DFT results

At the DFT-LDA level, C15 SrIr2 shows a DOS within ~0.2 eV of EF of 1.049 states/eV per atom.

At the r2SCAN meta-GGA level, delafossite PtCoO2 shows a DOS within ~0.2 eV of EF of 0.131 states/eV per atom.

At the DFT (PBEsol) level, C15 TaV2 in Fd-3m shows a DOS within ~0.2 eV of EF of 1.292 states/eV per atom, a shear modulus (VRH average) of 40.57 GPa, a Young's modulus E in the Hill approximation of 114.4 GPa, a C11 of 278.1 GPa, a C12 of 179.7 GPa and a C44 of 35.65 GPa. As measured, it has a shear modulus of 47.8 GPa (10 K, resonant ultrasound spectroscopy). As measured, TaV2 (alloy, Im-3m) has a Young's modulus of 143.8 GPa (295 K, resonant ultrasound spectroscopy).

According to DFT (PBEsol), Mo2 N4 Ti1 Zr1 in P4mm, no. 99 has a DOS within ~0.2 eV of EF of 0.619 states/eV per atom.